Calculated properties

According to r2SCAN meta-GGA, Al$_3$GaO$_6$ (space group P$\bar{1}$) has a volume of 9.6 Å³ per atom.

According to r2SCAN+rVV10, Mg3In2F8 (space group C2/m) has a volume of 16.2 Å³ per atom.

At the r2SCAN meta-GGA level, CsTe$_2$O$_6$ (space group R$\bar{3}$m) shows a volume of 15.8 Å³ per atom. When it is measured, the volume is 15.55 Å³/atom (298 K, diffraction).

According to r2SCAN meta-GGA, Li$_8$N$_2$Se (space group I4$_1$md) has a volume of 11.1 Å³ per atom.

At the r2SCAN meta-GGA level, GaCuSiSe$_4$ (space group I$\bar{4}$) shows a volume of 23.3 Å³ per atom.

At the r2SCAN+rVV10 level, RbDyZnTe3 (space group Cmcm) shows a volume of 33.6 Å³ per atom.

According to r2SCAN meta-GGA, pyrite-type SiAs$_2$ has a volume of 18.5 Å³ per atom. In the lab, SiAs2 (Pa-3) shows a volume of 18.21 Å³/atom (diffraction).

According to r2SCAN meta-GGA, AgBO$_2$ (space group Cc) has a volume of 14.3 Å³ per atom.

At the r2SCAN meta-GGA level, Zr$_3$PbO$_4$F$_6$ (space group Fm$\bar{3}$m) shows a volume of 11.7 Å³ per atom.

At the r2SCAN+rVV10 level, ScCl4 (space group C2/m) shows a volume of 30.2 Å³ per atom.

At the r2SCAN meta-GGA level, 4H hexagonal perovskite RhBaO$_3$ shows a volume of 13.8 Å³ per atom. When it is measured, the volume is 13.78 Å³/atom (diffraction).

At the r2SCAN+rVV10 level, UAgRbS$_3$ (space group Cmcm) shows a volume of 25.7 Å³ per atom. Experiment gives it a volume of 25.76 Å³/atom (153 K, diffraction).

At the r2SCAN+rVV10 level, AuTlCl$_4$ (space group C2/c) shows a volume of 27.1 Å³ per atom. Experiment gives it a volume of 28.26 Å³/atom (diffraction).

According to r2SCAN meta-GGA, V$_4$Y$_3$LaO$_{16}$ (space group C222) has a volume of 13.8 Å³ per atom.

At the r2SCAN meta-GGA level, cubic ZrMgF$_6$ shows a volume of 15.9 Å³ per atom.

According to r2SCAN meta-GGA, InP$_4$N$_7$ (space group Pmn2$_1$) has a volume of 11.9 Å³ per atom.

At the r2SCAN+U level, Cs2V3O8 (space group P4bm) shows a volume of 18.6 Å³ per atom. When Cs2V3O8 (P4bm) is measured, the volume is 18.47 Å³/atom (294 K, diffraction).

According to r2SCAN+rVV10, CdIn4Br6 (space group P4/mnc) has a volume of 30.3 Å³ per atom.

At the r2SCAN meta-GGA level, CaCu2O4 (space group Pmna) shows a volume of 12.2 Å³ per atom.

At the r2SCAN meta-GGA level, Sr$_2$NH (space group R$\bar{3}$m) shows a volume of 19.8 Å³ per atom.

At the r2SCAN meta-GGA level, AlBaGeH (space group P3m1) shows a volume of 21.5 Å³ per atom. Experimentally, it has a volume of 21.32 Å³/atom (300 K, diffraction).

At the r2SCAN meta-GGA level, Sr4Ru3O10 (space group Cmce) shows a volume of 12.8 Å³ per atom. When Sr4Ru3O10 (Cmce) is measured, the volume is 12.87 Å³/atom (diffraction).

At the r2SCAN+rVV10 level, PbIF (space group P4/nmm) shows a volume of 26.3 Å³ per atom. Measurements on it find a volume of 26.33 Å³/atom (293 K, diffraction).

At the r2SCAN meta-GGA level, Ga$_4$SrBaO$_8$ (space group Imm2) shows a volume of 14.7 Å³ per atom.

At the r2SCAN meta-GGA level, YPd3S4 (space group Pm-3n) shows a volume of 18.6 Å³ per atom.

At the r2SCAN meta-GGA level, CaSnV2O8 (space group C2/m) shows a volume of 14.1 Å³ per atom.

According to r2SCAN meta-GGA, RbAlS$_2$O$_8$ (space group P$\bar{3}$m1) has a volume of 14.4 Å³ per atom.

According to r2SCAN+rVV10, ScLaBa$_3$S$_6$ (space group R$\bar{3}$c) has a volume of 27.2 Å³ per atom.

At the r2SCAN meta-GGA level, YLa$_2$O$_3$ (space group P$\bar{3}$m1) shows a volume of 16.0 Å³ per atom.

At the r2SCAN meta-GGA level, LaF$_3$ (space group P$\bar{3}$c1) shows a volume of 13.7 Å³ per atom. When it is measured, the volume is 13.69 Å³/atom (diffraction).

According to r2SCAN+rVV10, CuAuAl2Te4 (space group I-4) has a volume of 28.3 Å³ per atom.

According to r2SCAN+rVV10, Tl$_2$CO$_3$ (space group C2/m) has a volume of 17.1 Å³ per atom.